## B2AsSb (R3m, #160)
GW (G0W0 from PBE) results
calculated E_g (direct): 2.134 eV

## SiGe (P-6m2, #187), -3.6% biaxial strain in the (10-10) plane
HSE results
remark: doubtful: the step to a band edge, which was taken from another method's bands, may not hold here
calculated E_g (direct): 0.615 eV

## Al3BN2P2 (P-4m2, #115), +0.8% uniaxial strain along [001]
HSE results
calculated E_g (direct): 1.219 eV

## trilithium antimonide (Li3Sb) (Fm-3m, #225), -0.8% uniaxial strain along [110]
PBE0@PBE results
calculated E_g (direct): 3.817 eV
observed: Li3Sb (Fm-3m): smallest direct gap 3.1 eV (film, optical)

## PbFBr (P4/nmm, #129), on the lattice of BaFBr
LDA (VWN) results
calculated E_g (direct): 2.194 eV

## hexagonal diamond elemental silicon, +1.5% shear strain between [1-100] and [11-20]
GW (G0W0 from PBE) results
calculated E_g (direct): 1.565 eV
observed: unstrained Si (phase not stated): smallest direct gap 3.4 eV (4.2 K, at the Γ point)

## cuprite (red copper oxide)
GW (G0W0 from PBE) results
calculated E_g (direct): 1.251 eV
observed: band gap 2.1 eV (298 K)

## wurtzite boron monophosphide
GGA-PBE results
calculated E_g (direct): 2.797 eV
observed: BP (F-43m): smallest direct gap 4.25 eV (film, photo- and electroreflectance)

## magnesite (magnesium carbonate), +1% biaxial strain in the (0001) plane
TPSS results
calculated E_g (direct): 5.809 eV

## M'-YTaO4 (P2/c)
HSE06@PBE results
calculated E_g (direct): 6.377 eV
observed: YTaO4 (C2/c): band gap 5.0 eV (transmittance)

## magnesium metasilicate ilmenite
DFT-LDA results
calculated E_g (direct): 6.542 eV
observed: MgSiO3 (enstatite, Pbca): band gap 8.8 eV (300 K, normal-incidence specular reflectance)

## ScInN2 (P-4m2), +2% biaxial strain in the (001) plane
GGA-PBEsol results
calculated E_g (direct): 1.935 eV